Computed values

| Crystal | Symmetry | expt. | Functional | Remark | Result |
|---|---|---|---|---|---|
| ZnRh2Ga | Fm-3m | - | r²SCAN | - | density of states within about 0.2 eV of the Fermi level 0.267 states/eV per atom; mean Fermi velocity 8.002 10⁵ m/s |
| Sr-Au-Bi compound SrAuBi | No. 216 | SrAuBi (P63/mmc): volume = 28.80 Å³/atom (diffraction) | HSE | - | volume 30.2 Å³/atom |
| Ga5In2P3As4 | No. 160 | - | optB88-vdW | doubtful: it includes the strain energy of another functional's geometry | formation energy -0.30 eV/atom |
| Ti-Co-Ni-Al compound TiCoNiAl | No. 47 | - | EAM (force field) | - | volume 13.9 Å³/atom |